Computed values

Cu2HgSiSeS2Te (#8) by hybrid DFT (HSE06) -> calculated smallest direct gap 1.276 eV
Pb3Mg3SSe5 (P3m1) by hybrid DFT (HSE06) -> calculated smallest direct gap 1.405 eV, hole mass (harmonic mean over directions) 0.264 m_e
ordered Ga0.875Al0.125Te0.25Se0.75 (#156), +2% uniaxial strain along [1-100] by MN12-SX -> calculated smallest direct gap 1.482 eV
Ge4RuP4 (#1), -0.75% uniaxial strain along [100] by MS2 -> calculated smallest direct gap 1.605 eV
Rb2ZnH4 (I4/mmm) by DFT (PBEsol) -> calculated smallest direct gap 2.073 eV
orthorhombic Al2W3O12 by r²SCAN+D3(BJ)-ATM -> calculated smallest direct gap 5.102 eV
Al3GaP4S12Se4 (P1), +0.5% biaxial strain in the (001) plane by hybrid DFT (HSE06) -> calculated smallest direct gap 3.280 eV
GaAl3BP5 (#160), +0.5% biaxial strain in the (10-10) plane by GW (G₀W₀@PBEsol) -> calculated smallest direct gap 1.750 eV
SnY4S7 (#164), at 1.5 GPa by DFT-LDA -> calculated smallest direct gap 1.335 eV
moissanite-6H (SiC) by DFT-LDA -> calculated smallest direct gap 3.080 eV; vs experiment: SiC (3C, F-43m): smallest direct gap 6.0 eV (298 K)
Ba3Bi2As4 (#15) by LC-ωPBE -> calculated smallest direct gap 5.580 eV
TiSnPtS6 (R3) by HSE06+D3 -> calculated smallest direct gap 1.841 eV, hole mass (harmonic mean over directions) 1.005 m_e
HfCl2 (#42), on the lattice of TiCl2 by HSE06+D3 -> calculated smallest direct gap 2.277 eV
In5GaAlP7 (#160), -2.4% biaxial strain in the (0001) plane by DFT (PBEsol) -> calculated smallest direct gap 0.699 eV
MgScInSiO6 (#146) by DFT (PBEsol) -> calculated smallest direct gap 3.494 eV
ordered InSb2O4Br0.5Cl0.5 (#139) by hybrid DFT (HSE06) -> calculated smallest direct gap 2.606 eV, hole mass (harmonic mean over directions) 0.692 m_e
Sc3SbIn2F14 (Imm2), at 15 GPa by hybrid DFT (HSE06) -> calculated smallest direct gap 4.511 eV
spinel ZnGa2O4 (Fd-3m), -0.8% uniaxial strain along [001] by hybrid DFT (HSE06) -> calculated smallest direct gap 4.561 eV, energy relative to the unstrained cell 0.346 meV/atom, uniaxial stress, positive in tension -1.234 GPa
AsSb5 (#8), -0.8% biaxial strain in the (001) plane by r²SCAN+D3(BJ) (remark: doubtful: the gap is so narrow that the bands may be crossed or inverted) -> calculated smallest direct gap 0.227 eV
ordered Ga0.875Al0.125Se0.625S0.375 (#156), +6.75% shear strain between [1-100] and [11-20] by MS2 -> calculated smallest direct gap 1.758 eV
TeBr (#12) by DFT-LDA -> calculated smallest direct gap 0.837 eV
ZrS2 (#166) by rev-vdW-DF2 -> calculated smallest direct gap 1.541 eV
cubic double perovskite Ba2ZnWO6 by hybrid DFT (HSE06) -> calculated smallest direct gap 4.146 eV
BeHgSiSe4 (I-4), on the lattice of BeHgGeSe4 by revM11 -> calculated smallest direct gap 6.397 eV
KVSe2 (#194), on the lattice of KNbSe2 by GW (G₀W₀@PBEsol) -> calculated smallest direct gap 0.753 eV
AuNCO (#63) by rVV10 -> calculated smallest direct gap 1.590 eV
BaCd2P2 (P-3m1), -1.5% biaxial strain in the (11-20) plane by TPSS -> calculated smallest direct gap 0.870 eV; vs experiment: unstrained BaCd2P2 (P-3m1): band gap 1.46 eV (powder, photoluminescence)
ilmenite CdSnO3 (R-3) by DD-RSH-CAM -> calculated smallest direct gap 3.705 eV; vs experiment: band gap 3.07 eV (ilmenite)
Bi2ScS4I (C2/m) by hybrid DFT (HSE06) -> calculated smallest direct gap 2.480 eV
Pb4MgSe2Te3 (#107) by hybrid DFT (HSE06) -> calculated smallest direct gap 0.929 eV
COSe (#160), +3% biaxial strain in the (10-10) plane by HSE06+D3 -> calculated smallest direct gap 5.573 eV, energy relative to the unstrained cell 1.094 meV/atom, mean in-plane stress, positive in tension 0.298 GPa
Ta2O5 (#55), -1% uniaxial strain along [100] by DFT (r2SCAN) -> calculated smallest direct gap 3.486 eV; vs experiment: unstrained Ta2O5 (Amm2): band gap 4.0 eV (powder, diffuse reflectance)